Simulation summary

MgPbP2 (No. 122), uniaxial [001] strain of +2.4%
functional: r²SCAN
calculated direct band gap: 0.687 eV

ScGaN2 (Cm)
functional: LAK
calculated direct band gap: 1.545 eV

CH4 (I-43m), at 0.5 GPa
functional: rVV10
calculated direct band gap: 7.704 eV

PbGeBr4 (No. 12)
functional: DD-r²SCANH
calculated direct band gap: 3.667 eV

ScGe2BiTe5 (P3m1), -2% biaxial strain in the (0001) plane
functional: GW (G₀W₀@PBEsol)
calculated direct band gap: 0.911 eV

In5AlGa2PAs7 (No. 6), biaxial ε∥ = -3%, (100) plane
functional: B3PW91
calculated direct band gap: 1.090 eV

tetragonal CsAuBr3 perovskite (I4/mmm)
functional: HSE06@PBE
calculated direct band gap: 1.080 eV
experiment: band gap = 1.6 eV (optical measurement)

CSe2 (carbon diselenide) (No. 136)
functional: HISS
calculated direct band gap: 3.473 eV

Ag2PbSiO4 (I-4), at 8 GPa
functional: PBEsol
calculated direct band gap: 1.444 eV

C20H14F4O4 (P-1), at 2 GPa
functional: r²SCAN+rVV10
calculated direct band gap: 2.542 eV

β-cesium lead tribromide, ε_biax = +2.4% in the (001) plane, all other strains zero
functional: HSE06
calculated direct band gap: 2.656 eV
hole effective mass mh* harmonically averaged over directions: 0.233 m0
total energy per atom referenced to zero strain: 5.776 meV atom⁻¹
mean in-plane stress (negative in compression): 0.854 GPa
experiment: unstrained CsPbBr3 (Pnma): hole mass = 0.26 m_e (angle-resolved photoelectron spectroscopy)

Ge2Bi2Te5 (No. 8), ε_biax = +1.6% in the (100) plane, all other strains zero
functional: PBEsol
remark: doubtful: the gap is so narrow that the bands may be crossed or inverted
calculated direct band gap: 0.280 eV

InGaPSb (No. 17), biaxial ε∥ = +1%, (001) plane
functional: PBEsol0
remark: doubtful: the run may have ended in a false, metastable or unconverged electronic or spin state
calculated direct band gap: 0.455 eV

NaSrHgBi (No. 216), biaxial ε∥ = -4.5%, (001) plane
functional: GLLB-SC
calculated direct band gap: 0.801 eV

MgTe (magnesium telluride) (No. 164)
functional: rev-vdW-DF2
calculated direct band gap: 1.835 eV
experiment: MgTe (F-43m): band gap = 3.5 eV (quoted in the Experimental column of Table 1)

Ag4SnSiS6 (No. 8)
functional: HSE06
calculated direct band gap: 1.080 eV

Ba3In2O6 (No. 139), uniaxial [100] strain of -0.75%
functional: HSE06
calculated direct band gap: 2.834 eV

NaH3NBr (No. 4)
functional: LDA
calculated direct band gap: 3.856 eV

BrI (No. 63)
functional: HSE06+D3
calculated direct band gap: 2.559 eV
hole effective mass mh* harmonically averaged over directions: 1.446 m0

KBe4As3 (P4/mmm)
functional: HSE06
calculated direct band gap: 1.528 eV
hole effective mass mh* harmonically averaged over directions: 0.280 m0

Mg4ZnSSe4 (P1), -3% uniaxial strain along [001], other dimensions held
functional: DD-RSH-CAM
calculated direct band gap: 4.155 eV

2H-YCuO2 (P63/mmc), -4.5% biaxial strain in the (0001) plane
functional: evGW0@r²SCAN
calculated direct band gap: 4.331 eV
median of the optical transition energies: 8.920 eV

K2PbTa2O7 (No. 139)
functional: HSE06
calculated direct band gap: 4.324 eV
hole effective mass mh* harmonically averaged over directions: 0.882 m0

HgMg4S5 (No. 82), uniaxial [110] strain of +4.5%
functional: HSE12
calculated direct band gap: 3.639 eV

In2Al6As6BiSb (No. 8), sheared by +4.5% between the [100] and [010] axes
functional: PBE0-1/3
calculated direct band gap: 1.785 eV

BiAsTe (No. 62)
functional: HSE06
calculated direct band gap: 0.687 eV

TlSe-type thallium indium telluride
functional: PBEsol
remark: doubtful: the gap is so narrow that the bands may be crossed or inverted
calculated direct band gap: 0.366 eV

spinel cadmium aluminum oxide (No. 227), at 4 gigapascals
functional: B1WC
calculated direct band gap: 4.363 eV

Mg3CdZn2S6 (No. 8)
functional: evGW@r²SCAN
calculated direct band gap: 4.480 eV

Ge2SeTe (No. 31)
functional: evGW0@PBEsol
calculated direct band gap: 0.925 eV

Mg2ZnHg3O6 (No. 12)
functional: GW (G₀W₀@PBE)
calculated direct band gap: 2.934 eV

Li2BaNb2O7 (I4/mmm)
functional: GW (G₀W₀@r²SCAN)
calculated direct band gap: 3.358 eV